Calculated properties

With MEAM (force field), we obtain for CoCu$_3$ (Cmmm) a lowest ω$_{opt}$(Γ) (< 0 if imaginary) of 111.2 1/cm.

Calculations on WCuAl$_4$ (Cmme) with EAM (force field) (remark: doubtful: it relaxed to a cell whose proportions differ from the given one's by over 8%) yield a lowest ω$_{opt}$(Γ) (< 0 if imaginary) of 10.68 1/cm.

Calculations on Sc$_5$In$_2$N$_7$ (C2/m) with SevenNet-0 (machine-learned potential) yield a lowest ω$_{opt}$(Γ) (< 0 if imaginary) of 113.4 1/cm.

With DFT-LDA, we obtain for WMoSe$_4$ (P-6m2) ((0001) in-plane biaxial strain of -1.2%) a lowest ω$_{opt}$(Γ) (< 0 if imaginary) of 30.53 1/cm.

Calculations on a two-dimensional structure of germanium disulfide (GeS$_2$) (both in-plane lattice constants changed by +0.8%) with SevenNet-l3i5 (machine-learned potential) yield a lowest ω$_{opt}$(Γ) (< 0 if imaginary) of 117.1 1/cm.

With DFT (PBEsol), we obtain for IrPtSi$_2$ (Pmm2) a lowest ω$_{opt}$(Γ) (< 0 if imaginary) of 98.42 1/cm.

Calculations on GeSi3 (P3m1) with DFT (PBEsol) yield a lowest ω$_{opt}$(Γ) (< 0 if imaginary) of 84.03 1/cm.

Calculations on cubic Ag2O (Pn-3m) with RPBE yield a lowest ω$_{opt}$(Γ) (< 0 if imaginary) of 39.87 1/cm.

With DFT (PBEsol), we obtain for a two-dimensional structure of arsenic(III) sulfide (As$_2$S$_3$) a lowest ω$_{opt}$(Γ) (< 0 if imaginary) of 33.71 1/cm.

Calculations on antimony(III) telluride (Sb$_2$Te$_3$) (R-3m) (at p = 6 GPa) with CHGNet 0.3.0+D3(BJ) (machine-learned potential) (remark: doubtful: it relaxed to a cell whose proportions differ from the given one's by over 8%) yield a lowest ω$_{opt}$(Γ) (< 0 if imaginary) of 30.06 1/cm.

With PET-OMAD-S (machine-learned potential), we obtain for WTiRh3Al7 (P312) a lowest ω$_{opt}$(Γ) (< 0 if imaginary) of 72.37 1/cm.

Calculations on NiAg$_3$ (P4/mmm) with EAM (force field) yield a lowest ω$_{opt}$(Γ) (< 0 if imaginary) of 84.51 1/cm.

Calculations on RuNiAl$_3$ (I4mm) with DFT (PBE) yield a lowest ω$_{opt}$(Γ) (< 0 if imaginary) of 148.4 1/cm.

Calculations on InGaAsSb (P3m1) (+3% shear strain between [0001] and [1-100]) with CHGNet 0.3.0 (machine-learned potential) yield a lowest ω$_{opt}$(Γ) (< 0 if imaginary) of 25.78 1/cm.

With DFT (PBEsol), we obtain for cadmium sulphide (CdS) (P6$_3$mc) (at the lattice parameters of CdSe) a lowest ω$_{opt}$(Γ) (< 0 if imaginary) of 50.44 1/cm.

Experiment gives unstrained La2O2S (P-3m1) an electronic permittivity of 4.67. Calculations on hexagonal La2O2S (P-3m1) (+1.5% biaxial strain in the (0001) plane, other dimensions held) with DFT (PBE) yield a lowest ω$_{opt}$(Γ) (< 0 if imaginary) of 95.43 1/cm and an average high-frequency dielectric constant of 5.183.